Computed values

Q: What does HSE06 give for hexagonal WC (P-6m2) (+1.5% biaxial strain in the (11-20) plane)?
A: The cell volume per atom is 10.5 Å³ per atom.
In experiments on unstrained WC (P-6m2), the volume is 10.38 Å³/atom (300 K, diffraction).

Q: What does PET-OMAD-S (machine-learned potential) give for tetragonal Ti3Ru2Au (P4/mmm)?
A: The lowest zone-centre optic mode frequency (negative when imaginary) is 61.90 cm^-1.

Task: estimate the rev-vdW-DF2 result for trigonal ZrHfNbN3 (P3m1).
Answer: cell volume per atom 11.5 Å³ per atom

Q: What does HSE06 give for trigonal Sr2MgSe3 (P-3m1) (cell parameters taken from Sr2MgS3)?
A: The calculated minimum direct energy gap is 3.695 eV.

Q: What does PBEsol give for rhombohedral Al4P3As (R3m) (-1.5% equibiaxial strain in (0001))?
A: The strain energy is 5.534 meV/atom and the mean in-plane stress σ∥ (positive = tensile) is -2.806 GPa.

Task: estimate the r²SCAN result for tetragonal Hf2SnBi3 (P-4m2).
Answer: cell volume per atom 25.8 Å³ per atom

Task: estimate the PBEsol result for tetragonal MoAg8 (I4/mmm).
Answer: lowest zone-centre optic mode frequency (negative when imaginary) 98.21 cm^-1

Task: estimate the r²SCAN+D3(BJ) result for rhombohedral YCd2AsO6 (R3).
Answer: lowest zone-centre optic mode frequency (negative when imaginary) 76.61 cm^-1, one-third of the trace of the high-frequency dielectric tensor 4.306, directionally averaged long-wavelength refractive index 2.075 and linear birefringence (e-ray index minus o-ray index) -0.055

Task: estimate the optB88-vdW result for monoclinic Ca2O2BrCl (C2/m) (remark: doubtful: it includes the strain energy of another functional's geometry).
Answer: formation energy -2.44 eV per atom

Task: estimate the PBEsol result for monoclinic Mg3HfTi2N6 (C2/m).
Answer: reciprocal of the direction-averaged inverse hole effective mass 0.413 m0, modulus of rigidity (Hill average) 153.2 GPa, VRH Young's modulus 367.7 GPa, VRH Poisson's ratio 0.201 and vL (polycrystal) 8.347 km/s

Task: estimate the PBEsol result for hexagonal LiClF2 (P63/mmc).
Answer: total (electronic + ionic) dielectric constant 16.3

Q: What does PBEsol give for rhombohedral CdGa4P4Se (R3m)?
A: The elastic modulus C13 is 40.60 GPa, the elastic modulus C33 is 161.6 GPa, the elastic modulus C44 is 33.80 GPa, the VRH Poisson's ratio is 0.272, the vL (polycrystal) is 5.351 km/s and the isotropic aggregate VS is 2.996 km/s.

Q: What does SCAN+rVV10 give for InAl2NAs2 (I-4m2) (+3% biaxial strain in the (001) plane)?
A: The calculated minimum direct energy gap is 0.277 eV.

Q: What does PBEsol+DMFT give for tetragonal gallium orthoniobate (I-4) (uniaxially strained by -1% along [110])?
A: The largest local d moment surviving at long times in the paramagnet is 0.000 Bohr magnetons and the largest instantaneous d-shell moment m_inst is 1.389 Bohr magnetons.

Task: estimate the LDA result for cubic RbKNaSb (F-43m).
Answer: VRH Poisson's ratio 0.280, vL (polycrystal) 3.102 km/s, isotropic aggregate VS 1.715 km/s and Debye temperature from elastic constants 180.1 K

Q: What does r²SCAN give for Mg3BN3 (P4/mmm) (-0.8% biaxial strain in the (001) plane)?
A: The cell volume per atom is 10.5 Å³ per atom.
As measured, unstrained Mg3BN3 (P63/mmc) has a volume of 12.46 Å³/atom (diffraction).